{"compound": "GaAlBP₃", "space_group": "Imm2", "method": "r2SCAN meta-GGA", "lowest ω_opt(Γ) (< 0 if imaginary) [cm⁻¹]": 118.0, "average κL at 300 K [W/(m·K)]": 38.68, "mean phonon thermal conductivity κph at 300 K, excluding phonon-isotope scattering [W/(m·K)]": 40.09}
{"compound": "In₃SbSe₂", "space_group": "Immm", "system": "at p = 0.5 GPa", "method": "DFT (PBEsol)", "atomic volume [Å³ per atom]": 25.2}
{"compound": "BeO", "space_group": "P42/mnm", "system": "+2.4% biaxial strain in the (001) plane, other dimensions held", "method": "r²SCAN+rVV10", "strain energy Es [meV/atom]": 11.25, "mean biaxial stress (tension positive) [GPa]": 10.71}
{"compound": "AuBiTe2", "space_group": "R-3m", "system": "on the lattice of InBiTe2", "method": "r2SCAN meta-GGA", "lowest ω_opt(Γ) (< 0 if imaginary) [cm⁻¹]": -48.76}
{"compound": "Ni₅In", "space_group": "P6̄2m", "system": "lattice parameters set to Cu₅In values", "method": "r2SCAN meta-GGA", "remark": "doubtful: the result may have an error that comes from the set-up or the analysis", "lowest ω_opt(Γ) (< 0 if imaginary) [cm⁻¹]": -207.6}
{"compound": "CsRb₂Ir₃S₆", "space_group": "Cm", "system": "+2% isotropic strain within the (001) plane", "method": "PET-MAD-S 1.6+D3(BJ) (machine-learned potential)", "lowest ω_opt(Γ) (< 0 if imaginary) [cm⁻¹]": 72.32}
{"compound": "Zr₃S₃Se₂Te", "space_group": "R3", "method": "rVV10", "lowest ω_opt(Γ) (< 0 if imaginary) [cm⁻¹]": 63.42}
{"compound": "InGa₄AlNSb₅", "space_group": "Cm", "method": "PET-OMat-S (machine-learned potential)", "atomic volume [Å³ per atom]": 27.3}
{"compound": "Ti₂Rh", "space_group": "I4/mmm", "system": "-2% uniaxial deformation along [001]", "method": "r2SCAN meta-GGA", "atomic volume [Å³ per atom]": 15.1}
{"compound": "NiCu₂Pt", "space_group": "P4/mmm", "method": "r2SCAN meta-GGA", "ρ(300 K) [μΩ cm]": 6.0}
{"compound": "Ti₃Mn₂Fe", "space_group": "P4/mmm", "method": "DFT (PBEsol)", "density of states within about 0.2 eV of the Fermi energy [states/eV per atom]": 0.842, "spin polarization around the Fermi energy [%]": -30.39, "highest spin moment of any atom [Bohr magnetons]": 0.721}
{"compound": "LaCuOS (lanthanum copper oxysulfide)", "space_group": "P4/nmm", "observed": "volume 17.00 Å³/atom (diffraction)", "method": "r2SCAN meta-GGA", "atomic volume [Å³ per atom]": 16.9}
{"compound": "TaRu₃Si₂", "space_group": "P4/mmm", "method": "r2SCAN meta-GGA", "length of lattice vector a [Å]": 2.913, "cell length c [Å]": 9.492, "volumetric mass density [g cm⁻³]": 11.14, "average nearest-neighbour interatomic distance [Å]": 2.538}
{"compound": "SrPbAlTaO₆", "space_group": "F4̄3m", "method": "MS2", "calculated band gap [eV]": 3.52}
{"compound": "VInF3", "space_group": "Pm-3m", "method": "PBEsol+SOC", "highest spin moment of any atom [Bohr magnetons]": 2.604, "magnitude of the largest atomic orbital magnetic moment [Bohr magnetons]": 0.039}
{"compound": "Rb₂ThPbS₄", "space_group": "P2/m", "method": "r2SCAN meta-GGA", "me* [m_e]": 0.88}
{"compound": "CaZn3SeTe3", "space_group": "R3m", "method": "r2SCAN meta-GGA", "lowest ω_opt(Γ) (< 0 if imaginary) [cm⁻¹]": 21.21, "average ε∞": 6.540, "mean long-wavelength refractive index": 2.557}
{"compound": "BeCd₃TeS₃", "space_group": "R3m", "method": "HSE06 hybrid DFT", "E_form [eV per atom]": -0.72}
{"compound": "BaMg4La", "space_group": "F-43m", "method": "DFT (PBEsol)", "lowest ω_opt(Γ) (< 0 if imaginary) [cm⁻¹]": 70.94, "electron-phonon coupling parameter": 0.523, "electron mean free path at 300 K [nm]": 3.495}
{"compound": "Pt₁₀PbGe", "space_group": "P1̄", "method": "r2SCAN meta-GGA", "volumetric mass density [g cm⁻³]": 19.20, "average nearest-neighbour interatomic distance [Å]": 2.644, "length of lattice vector a [Å]": 4.779, "lattice parameter b [Å]": 5.461, "cell length c [Å]": 7.709, "average Pb-site bond length (8 nearest neighbors) [Å]": 2.842}
{"compound": "VPdNi₂Ge₂", "space_group": "P4mm", "system": "at p = 10 GPa", "method": "HISS", "calculated band gap [eV]": 0.00}
{"compound": "Mg₂BiPO₆", "space_group": "Cmcm", "method": "r2SCAN meta-GGA", "E_form [eV per atom]": -2.49}
{"compound": "In₄As₂NP", "space_group": "Cm", "system": "at p = 2 GPa", "method": "PET-MAD-S 1.6 (machine-learned potential)", "remark": "without LO-TO splitting", "highest-frequency Γ mode without LO–TO splitting [cm⁻¹]": 467}
{"compound": "CuIrNi₂Al₄", "space_group": "Pmm2", "method": "DFT (PBEsol)", "remark": "without LO-TO splitting", "highest-frequency Γ mode without LO–TO splitting [cm⁻¹]": 375}
{"compound": "CdCl₂ (cadmium chloride)", "space_group": "P4₂/mnm", "method": "DFT (PBEsol)", "remark": "without LO-TO splitting", "highest-frequency Γ mode without LO–TO splitting [cm⁻¹]": 280}
{"compound": "BaRhInSn", "space_group": "R3m", "method": "DFT (PBEsol)", "calculated band gap [eV]": 0.00}
{"compound": "Sc₂In₂YN₅", "space_group": "R3̄m", "method": "DFT-LDA", "atomic volume [Å³ per atom]": 12.1}
{"compound": "Sn3Pb5O12", "space_group": "P1", "system": "+1% biaxial strain in the (001) plane, other dimensions held", "method": "r2SCAN meta-GGA", "average nearest-neighbour interatomic distance [Å]": 2.126, "shortest O–neighbor distance in the first coordination shell [Å]": 2.014, "distance from O to its farthest first-shell neighbor [Å]": 2.361}
{"compound": "ScAl2F9", "space_group": "P-3m1", "method": "DFT (PBEsol)", "bulk modulus [GPa]": 115}
{"compound": "YNiSiN", "space_group": "P4/nmm", "method": "HSE06 hybrid DFT", "density of states within about 0.2 eV of the Fermi energy [states/eV per atom]": 0.277}
{"compound": "TiNb2Ta2N5", "space_group": "P3m1", "method": "vdW-DF3-opt2", "calculated band gap [eV]": 0.00}
{"compound": "Na₂AuCoO₄", "space_group": "Cm", "system": "+0.75% isotropic strain within the (100) plane", "method": "HSE06 hybrid DFT", "calculated band gap [eV]": 3.72}